Simulation summary

trigonal Hg3S2Se (space group P3m1)
functional: HSE
calculated bandgap: 0.00 eV

SnS2, sheet, +4% biaxial strain in its plane
functional: GGA-PBEsol
ionization potential (IP): 6.99 eV

monoclinic AlGa3In2Sb6 (space group Cm)
functional: DFT-LDA
remark: doubtful: it includes the strain energy of another functional's geometry
E_form: -0.09 eV per atom

hexagonal VBiSe4 (space group P-6m2)
functional: DFT-LDA
magnetic moment: 0.15 μB/atom

Zn7S4Se3 (space group R3m), R3m order with 14% unlike pairs
functional: Stillinger-Weber (force field)
mean atomic volume: 21.1 Å³ per atom

Ti3NbSi2Ge2 (space group Pmmm), at 8 GPa
functional: MACE-MPA-0 (machine-learned potential)
mean atomic volume: 14.9 Å³ per atom

tetragonal CuLiF2 (space group P4/mmm)
functional: SevenNet-0 (machine-learned potential)
remark: doubtful: it relaxed to a cell whose proportions differ from the given one's by over 8%
mean atomic volume: 10.4 Å³ per atom

tetragonal Al2NiRh (space group P4/mmm)
functional: GGA-PBE
θD from the mean sound velocity: 475.6 K

cubic TiSiO4 (space group F-43m), P = 4 GPa
functional: rigid-ion Morse (force field)
mean atomic volume: 19.3 Å³ per atom

monoclinic VTaO5 (space group P21/m), uniaxially strained by -1% along [100]
functional: HSEsol
remark: doubtful: the cell's symmetry or starting geometry may have kept it from a lower structure
calculated minimum direct energy gap: 3.089 eV

Ge3SiC2 (space group P3m1)
functional: DFT-LDA
remark: doubtful: it includes the strain energy of another functional's geometry
E_form: 0.40 eV per atom

tetragonal NbScO4 (space group P-4m2)
functional: PW91
calculated bandgap: 1.91 eV
expt.: NbScO4 (P2/c): optical gap = 4.8 eV (from a fit with excitons, not a Tauc plot, at room temperature, by diffuse reflectance, on a powder)

tetragonal LiSb2NbO6 (space group P4mm)
functional: PBE+D3(BJ)
hole effective mass (harmonic mean over directions): 1.044 m_e

cubic ZnKF3 (space group Pm-3m), fixed KCdF3 cell
functional: MS2
remark: doubtful
hole effective mass (harmonic mean over directions): 1.486 m_e

In2Ga2SSe3 (space group P3m1)
functional: PBE+D3(BJ)
E_form: -0.52 eV per atom

ScRuFe2O6 (space group R3)
functional: PET-OMat-S (machine-learned potential)
mean atomic volume: 11.0 Å³ per atom

trigonal ordered Hg0.375Zn0.625S (space group P3m1), +1% equibiaxial strain in (0001)
functional: GGA-PBE
cell length a: 4.017 angstrom
cell parameter along the c axis: 26.16 angstrom
ρ_calc: 5.383 g/cm³
average nearest-neighbor distance: 2.400 angstrom
shortest center-to-vertex distance in the Hg coordination polyhedron: 2.554 angstrom
distance from Hg to its farthest first-shell neighbor: 2.559 angstrom

orthorhombic ordered In0.75Ga0.25P (space group Amm2)
functional: r²SCAN
mean atomic volume: 24.3 Å³ per atom

tetragonal ordered Ge0.25Si0.75 (space group P-4m2), +3% (100) biaxial strain, out-of-plane dimension fixed
functional: Tersoff (force field)
min. optical phonon freq. at Γ (imag. as negative): 208.3 1/cm

Mo2SSe2Te (space group P3m1), +0.8% biaxial strain in the (0001) plane
functional: DFT-LDA
elastic strain energy: 1.588 meV/atom
mean biaxial stress (tension positive): 1.788 GPa

B2 AuY, fixed YZn cell
functional: PET-OMAD-S (machine-learned potential)
GH: 36.34 GPa
Hill-averaged Young's modulus: 97.03 GPa
C11: 137.5 GPa
C12: 78.39 GPa
C44: 41.70 GPa
Poisson's ratio (Hill): 0.335

rhombohedral CrLa2MgO6 (space group R-3)
functional: r²SCAN
magnetic moment: 0.20 μB/atom

monoclinic ordered Zr0.5Ti0.5H2 (space group C2/m), -3% equibiaxial strain in (001)
functional: TPSS
remark: doubtful: it includes the strain energy of another functional's geometry
elastic strain energy: 4.452 meV/atom

Bi3Sb5 (space group R3m)
functional: GGA-PBE
cell length a: 8.927 angstrom
cell parameter along the c axis: 11.79 angstrom
ρ_calc: 7.568 g/cm³
average nearest-neighbor distance: 2.984 angstrom